Ir₂Si (Fm3̄m, No. 225) was studied in vdW-DF-cx, where its S-wave velocity of the polycrystalline material equals 2.025 km s⁻¹ and its Debye characteristic temperature from elastic data equals 277.6 K.

MgBaC₂N₄ (R3̄m, No. 166) was studied in PBEsol (remark: without LO-TO splitting), where its highest optical phonon frequency at Γ equals 2204 cm-1.

Within EAM (force field), Al₃Cu₂ (P3̄m1, No. 164) (under biaxial strain of -0.8% in the (101̄0) plane) is found to have an E(ε) − E(0) of 0.127 meV atom⁻¹ and a mean in-plane normal stress in the tension-positive convention of -0.102 GPa.

GaMnCo₂ (Pm3̄m, No. 221) was studied in PET-OMat-S (machine-learned potential), where its B0 equals 177 GPa.

Within evGW@r2SCAN, ScB6As7 (R3) (on the lattice of AlB6As7) is found to have a calculated Eg (direct) of 2.446 eV.

SnCd₂Se₃S (Cm, No. 8) (Cm atomic arrangement with 50% mixed pairs) was studied in PBEsol, where its formation energy from the elements equals -0.41 eV per atom.

Ga₂Ni₄La₂Ca (C2/m, No. 12) (+2.25% shear, axes [001] and [010]) was studied in PBEsol, where its density of states within about 0.2 eV of the Fermi energy equals 0.624 states/eV per atom, its E(ε) − E(0) equals 1.255 meV atom⁻¹ and its shear component of the stress tensor equals 0.931 GPa.

Ti₁₀ON (P1̄, No. 2) (+1% [001] uniaxial strain) was studied in LDA, where its density of states within about 0.4 eV of the Fermi energy equals 0.923 states/eV per atom.

Within HSE06@PBE, SnTl₂Cl₆ (Fm3̄m, No. 225) is found to have a calculated band gap of 3.41 eV.

Within HSE06, MoLiRbO₄ (P31c, No. 159) (biaxially strained by +1% in the (0001) plane, cell otherwise fixed) (remark: doubtful) is found to have a CBM effective mass of 4.01 m0.

Li7Mg5Ni4Ag2 (Cm) (+1% biaxial strain in the (001) plane) was studied in r2SCAN, where its d_max from Ni to its first coordination shell equals 3.320 angstrom and its strain along the (001) plane normal equals -0.559 %.

Within PBEsol, GaIn₃Sb₄ (R3̄m, No. 166) is found to have an average volume per atom of 26.4 A^3/atom.

Within r2SCAN, tetragonal MoO₂ is found to have an average volume per atom of 11.4 A^3/atom. In the lab, it shows a volume of 11.02 Å³/atom (diffraction).

AlMn₂V₃ (P4/mmm, No. 123) was studied in HSE06, where its density of states within about 0.2 eV of the Fermi energy equals 0.514 states/eV per atom.

N (P-1) was studied in GAM, where its calculated band gap equals 6.62 eV. In experiments on N2 (Pa-3), the optical gap is 8.5 eV (film, 6 K, VUV absorption).

CuCoLu₂O₆ (R3̄, No. 148) (keeping the La₂CoCuO₆ lattice) was studied in HSE06, where its calculated band gap equals 1.74 eV.